{"formula": "monoclinic sodium germanide", "sg": "C2/c", "xc": "r2SCAN meta-GGA", "volume [Å³ per atom]": 24.6}
{"formula": "Nb6MoPd", "sg": "R-3m", "xc": "r2SCAN+rVV10", "volume [Å³ per atom]": 17.0}
{"formula": "orthorhombic LiTi3N4", "sg": "Cmmm", "xc": "r2SCAN meta-GGA", "volume [Å³ per atom]": 9.3}
{"formula": "Zn2Se4O9", "sg": "P-1", "xc": "r2SCAN meta-GGA", "volume [Å³ per atom]": 14.7}
{"formula": "hexagonal SrGaSi", "sg": "P63/mmc", "xc": "r2SCAN meta-GGA", "volume [Å³ per atom]": 23.9}
{"formula": "hexagonal Th3Zr3PdSb2", "sg": "P-62m", "xc": "r2SCAN meta-GGA", "volume [Å³ per atom]": 26.2}
{"formula": "cubic lithium iron(III) oxide", "sg": "Fd-3m", "xc": "r2SCAN+U", "volume [Å³ per atom]": 9.1}
{"formula": "trigonal MgGa2As2S4", "sg": "P-3m1", "xc": "optB86b-vdW", "volume [Å³ per atom]": 22.1}
{"formula": "ScPtSi", "sg": "Pnma", "xc": "r2SCAN meta-GGA", "volume [Å³ per atom]": 16.6}
{"formula": "cubic Cu3AlS4", "sg": "P-43m", "xc": "r2SCAN+rVV10", "volume [Å³ per atom]": 17.7}
{"formula": "hexagonal Li5BCH2", "sg": "P-6m2", "xc": "r2SCAN meta-GGA", "volume [Å³ per atom]": 10.0}
{"formula": "orthorhombic potassium bismuthate", "sg": "Cmcm", "xc": "r2SCAN meta-GGA", "volume [Å³ per atom]": 15.2}
{"formula": "cubic Y3InN", "sg": "Pm-3m", "xc": "GGA-PBEsol", "volume [Å³ per atom]": 21.6}
{"formula": "orthorhombic SrCaZnBiAs", "sg": "Cmc21", "xc": "HSE06 hybrid DFT", "volume [Å³ per atom]": 28.9}
{"formula": "cubic lithium borohydride", "sg": "F-43m", "xc": "r2SCAN meta-GGA", "volume [Å³ per atom]": 8.3}
{"formula": "orthorhombic Nb2W", "sg": "Cmme", "xc": "r2SCAN meta-GGA", "volume [Å³ per atom]": 17.2}
{"formula": "tetragonal NaDyPb2", "sg": "I4/mmm", "xc": "r2SCAN meta-GGA", "volume [Å³ per atom]": 27.2}
{"formula": "tetragonal LaLuTe4", "sg": "P4mm", "xc": "r2SCAN+rVV10", "volume [Å³ per atom]": 29.8}
{"formula": "hexagonal Cr2CoP3", "sg": "P63/mmc", "xc": "r2SCAN meta-GGA", "volume [Å³ per atom]": 12.1}
{"formula": "cubic LuYHg2", "sg": "Fm-3m", "xc": "r2SCAN meta-GGA", "volume [Å³ per atom]": 24.6}
{"formula": "monoclinic potassium nitrite", "sg": "Cm", "xc": "r2SCAN+rVV10", "volume [Å³ per atom]": 17.2, "experiment": "volume 18.41 Å³/atom (diffraction)"}
{"formula": "monoclinic thallium perrhenate", "sg": "P21", "case": "NM calculation", "xc": "r2SCAN meta-GGA", "volume [Å³ per atom]": 19.1, "experiment": "TlReO4 (P21/c): volume 18.22 Å³/atom (diffraction)"}
{"formula": "monoclinic TlWO2F3", "sg": "P21", "xc": "r2SCAN meta-GGA", "volume [Å³ per atom]": 16.5}
{"formula": "TlBa2TaO6", "sg": "Fm-3m", "xc": "r2SCAN meta-GGA", "volume [Å³ per atom]": 15.0}